Within HSE06, ordered PbS0.5Se0.5 (P4/nmm, No. 129) (biaxial ε_∥ = +0.75%, (001) plane) is found to have a calculated E_g (direct) of 0.896 eV. In experiments on unstrained PbS0.5Se0.5 (alloy, Fm-3m), the band gap is 0.33 eV (300 K).